orthorhombic Ga2ZnCu in Cmcm, #63, (010) in-plane biaxial strain of -3% / r2SCAN / mean atomic volume: 14.8 Å³/atom
orthorhombic ZrHf2SiO8 in Cmm2, #35 / PBEsol / mean atomic volume: 11.2 Å³/atom
rhombohedral SnAlCo4Mn2 in R-3m, #166 / PBEsol / mean atomic volume: 12.0 Å³/atom
orthorhombic CS2 in Pnma, #62 / SevenNet-0+D3(BJ) (machine-learned potential) (remark: doubtful: it relaxed to a cell whose proportions differ from the given one's by over 8%) / mean atomic volume: 28.6 Å³/atom
orthorhombic AlTa5 in Cmmm, #65 / r2SCAN / mean atomic volume: 17.7 Å³/atom
monoclinic Ta4GaIn3O16 in C2, #5 / PBEsol / mean atomic volume: 11.7 Å³/atom
trigonal Y4In3BN8 in P3m1, #156, at 2.5 gigapascals / HSE06 / mean atomic volume: 15.5 Å³/atom
ZrTaRu2 in P4/mmm, +1.2% uniaxial strain along [100] / PET-OMat-S (machine-learned potential) / mean atomic volume: 16.7 Å³/atom
orthorhombic Ag2PbGeO4 in I222, #23, at 4 gigapascals / PBEsol / mean atomic volume: 14.0 Å³/atom
cubic CuPt7 in Fm-3m, #225 / r2SCAN / mean atomic volume: 14.9 Å³/atom [observed: volume 14.77 Å³/atom (diffraction)]
Cu2ZnGeS2Te2 in C2, +1.2% biaxial strain in the (001) plane / HSE06 / mean atomic volume: 23.1 Å³/atom
orthorhombic PtCe in Cmcm, #63, +3.6% strain applied along the [100] axis / PBEsol / mean atomic volume: 22.6 Å³/atom [observed: unstrained PtCe (Cmcm): volume 23.78 Å³/atom (diffraction)]
ScYAsSb in R3m / PBEsol / mean atomic volume: 24.0 Å³/atom
CdSc2CSn in P4/mmm / r2SCAN / mean atomic volume: 18.8 Å³/atom
Mg2V2O7 in P-1, +3% biaxial strain in the (001) plane / r2SCAN / mean atomic volume: 12.5 Å³/atom [observed: unstrained Mg2V2O7 (P-1): volume 12.13 Å³/atom (diffraction)]
triclinic Mo2Ag2O7, (100) in-plane biaxial strain of +1% / HSE06 / mean atomic volume: 14.6 Å³/atom [observed: unstrained Mo2Ag2O7 (P-1): volume 13.37 Å³/atom (diffraction)]
Fe3Pb4 in C2/m / PET-OMat-S (machine-learned potential) / mean atomic volume: 21.5 Å³/atom
hexagonal Ta4SrO11 in P6322, #182, at 16 gigapascals / PET-OMat-S (machine-learned potential) / mean atomic volume: 12.4 Å³/atom [observed: Ta4SrO11 (P6322) at ambient pressure: volume 13.05 Å³/atom (295 K, diffraction)]
TiNiCu4Al2 in Pmmm, -1% biaxial strain in the (010) plane / EAM (force field) / mean atomic volume: 13.8 Å³/atom
CCl3F3Ge in C2/m, +3% uniaxial strain along [100] / r2SCAN+D3(BJ) / mean atomic volume: 22.1 Å³/atom
trigonal Ga2NiCo3 in P-3m1, #164 / PBEsol / mean atomic volume: 11.1 Å³/atom
orthorhombic CH4N2Te in P21212, #18, at 0.5 gigapascals / HSE06+D3 / mean atomic volume: 13.4 Å³/atom
C6Cl4O2 in P21/c, at 3 GPa / HSE06+D3(BJ) / mean atomic volume: 14.5 Å³/atom [observed: C6Cl4O2 (P21/c) at ambient pressure: volume 16.71 Å³/atom (123 K, diffraction)]
orthorhombic Co3Fe in Pmmn, #59, at 7.5 gigapascals / MEAM (force field) / mean atomic volume: 11.0 Å³/atom
monoclinic SnCdAg2Se3Te in Cm, #8 / LDA / mean atomic volume: 28.1 Å³/atom
orthorhombic RhAs in Pnma, #62, -0.8% strain applied along the [001] axis / PBEsol / mean atomic volume: 15.3 Å³/atom [observed: unstrained RhAs (Pnma): volume 15.09 Å³/atom (diffraction)]
tetragonal NiHf3 in I4/mmm, #139 / PET-OMat-S (machine-learned potential) / mean atomic volume: 19.1 Å³/atom
hexagonal Ir3CoGe2 in P-6m2, #187, at 6 gigapascals / PBEsol / mean atomic volume: 13.3 Å³/atom
trigonal BiInAu2Pt in P3m1, #156 / HSE06 / mean atomic volume: 24.8 Å³/atom
rhombohedral Be2Pb2S3Se in R3m, #160 / MACE-MPA-0+D3(BJ) (machine-learned potential) (remark: doubtful: it relaxed to a cell whose proportions differ from the given one's by over 8%) / mean atomic volume: 20.7 Å³/atom
TiMoMn4 in F-43m, +0.8% biaxial strain in the (001) plane / MACE-MPA-0 (machine-learned potential) / mean atomic volume: 12.7 Å³/atom
tetragonal ZrAu3NaTe4 in P-42m, #111 / HSE06 / mean atomic volume: 30.7 Å³/atom